{"formula": "tetragonal Ba₂SbZnN", "sg": "#123", "xc": "HSE06 hybrid DFT", "remark": "without LO-TO splitting", "highest phonon wavenumber at q = 0 (without LO–TO splitting) [cm⁻¹]": 352}
{"formula": "monoclinic PtAg₃ intermetallic", "sg": "#12", "xc": "DFT (PBEsol)", "transverse sound velocity vt of the polycrystalline aggregate [km s⁻¹]": 1.836, "θD from the mean sound velocity [K]": 243.9}
{"formula": "trigonal Sc₂Pt₃Zn intermetallic", "sg": "#164", "xc": "r²SCAN+SOC", "density of states within about 0.2 eV of the Fermi energy [states/eV per atom]": 0.505}
{"formula": "trigonal Ge₃Si₂C", "sg": "#156", "xc": "HSE06 hybrid DFT", "density of states within about 0.2 eV of the Fermi energy [states/eV per atom]": 0.043, "arithmetic mean of the Voigt and Reuss shear moduli [GPa]": 66.72, "E_VRH [GPa]": 163.2, "C11 [GPa]": 181.2, "C12 [GPa]": 55.37, "C13 [GPa]": 43.43}
{"formula": "Hf2N", "sg": "I41/amd", "xc": "RPA@r²SCAN", "E_form [eV atom⁻¹]": -1.20}
{"formula": "hexagonal RbAu₅ intermetallic", "sg": "#191", "xc": "HSE06 hybrid DFT", "remark": "doubtful: it includes the strain energy of another functional's geometry", "E_form [eV atom⁻¹]": -0.16}
{"formula": "cubic TaPtCu₄ intermetallic", "sg": "#216", "xc": "SevenNet-l3i5 (machine-learned potential)", "mean atomic volume [Å³/atom]": 13.1}
{"formula": "orthorhombic ruthenium platinum oxide RuPtO₄", "sg": "#65", "case": "under an applied pressure of 2 GPa", "xc": "r2SCAN meta-GGA", "lattice parameter along the a axis [Å]": 6.364, "unit cell dimension b [Å]": 6.373, "lattice constant c [Å]": 3.129, "crystallographic density Dx [g cm⁻³]": 9.425, "mean NN distance [Å]": 1.957, "minimum first-shell coordination distance d_min of Ru [Å]": 1.937}
{"formula": "RbSrCO3F", "sg": "P-6m2", "experiment": "a = 5.3, c = 4.79 Å", "xc": "r2SCAN meta-GGA", "crystallographic density Dx [g cm⁻³]": 3.589, "mean NN distance [Å]": 1.851, "lattice parameter along the a axis [Å]": 5.297, "lattice constant c [Å]": 4.799, "Rb-site bond length averaged over the 9 nearest neighbours [Å]": 3.005}
{"formula": "cubic francium cadmium chloride FrCdCl₃", "sg": "#221", "xc": "optPBE-vdW", "mean atomic volume [Å³/atom]": 30.4}
{"formula": "monoclinic ordered Mg₀.₄Cd₀.₆Se", "sg": "#8", "xc": "DFT (PBEsol)", "mean Se–neighbor distance (4 nearest neighbors) [Å]": 2.608}
{"formula": "NbPt3", "sg": "P63/mmc", "xc": "PBEsol+DMFT", "largest lasting magnetic moment of any d shell in the paramagnetic regime [Bohr magnetons]": 0.123, "instantaneous d-shell moment (maximum over sites) [Bohr magnetons]": 1.710, "effective mass enhancement": 1.058}
{"formula": "Cd5SnS4Te2", "sg": "P3m1", "xc": "HISS", "effective mass of electrons [mₑ]": 0.25}
{"formula": "BaPt2Cu3", "sg": "P6/mmm", "xc": "r2SCAN meta-GGA", "mean atomic volume [Å³/atom]": 17.9}
{"formula": "rhombohedral V₃Mo₃Ni₂ intermetallic", "sg": "#155", "xc": "DFT-LDA", "remark": "doubtful: it includes the strain energy of another functional's geometry", "enthalpy of mixing ΔH_mix from the Pm3̄n end members V₃Ni and Mo₃Ni [meV atom⁻¹]": -9.102}
{"formula": "tetragonal strontium mercury indium germanide SrHgIn₂Ge", "sg": "#107", "case": "-2.4% biaxial strain parallel to (110)", "xc": "HSE06 hybrid DFT", "density of states within about 0.2 eV of the Fermi energy [states/eV per atom]": 0.224, "E_strain [meV atom⁻¹]": 5.794, "mean in-plane normal stress in the tension-positive convention [GPa]": -1.495}